{"formula": "WSiGe", "sg": "Pmmn", "case": "(010) surface, 8.1 Å film", "xc": "DFT-LDA", "density of states within about 0.2 eV of the Fermi energy [states/eV per atom]": 0.718}
{"formula": "In", "sg": "Cmce", "xc": "MACE-MPA-0 (machine-learned potential)", "remark": "doubtful: it relaxed to a cell whose proportions differ from the given one's by over 8%", "atomic volume [A^3/atom]": 30.1, "measured": "In (I4/mmm): volume = 26.02 Å³/atom (diffraction)"}